DFT results

At the r²SCAN level, intermetallic NbMoSn2 (P-3m1) shows a volume of 25.6 Å³ per atom.
At the r2SCAN+rVV10 level, NbNiAs2 (niobium nickel arsenide) (Pnma) (no spin) shows a volume of 15.7 Å³ per atom. Experiment gives NbNiAs2 (Pnma) a volume of 15.42 Å³/atom (diffraction).
At the r2SCAN+U+rVV10 level, BaMnSc2S5 (barium manganese scandium sulfide) (P2_1/m) shows a volume of 23.1 Å³ per atom.
According to GGA-PBEsol, Cr2Gd4NiO12Ti (P-1) has a volume of 11.0 Å³ per atom.
According to r²SCAN, BaCaPtAs2 (barium calcium platinum arsenide) (Pnma) has a volume of 25.5 Å³ per atom.
According to r²SCAN, B2CoOs4ScTa2 (P4/mbm) has a volume of 13.1 Å³ per atom.
According to r²SCAN, TaMoO (P21/c) has a volume of 14.4 Å³ per atom.
At the r²SCAN level, C2NaO6Sc (R-3) shows a volume of 11.0 Å³ per atom.
According to r2SCAN+rVV10, Nb3S6Sb (P6_322) has a volume of 20.1 Å³ per atom.
According to r²SCAN, TaGaC (tantalum gallium carbide) (Cmce) has a volume of 14.0 Å³ per atom.
At the r2SCAN+rVV10 level, FeGeTe3 (Pmn2_1) shows a volume of 24.2 Å³ per atom.
At the r2SCAN+U level, AuCrF3 (gold chromium fluoride) (P1) shows a volume of 13.2 Å³ per atom.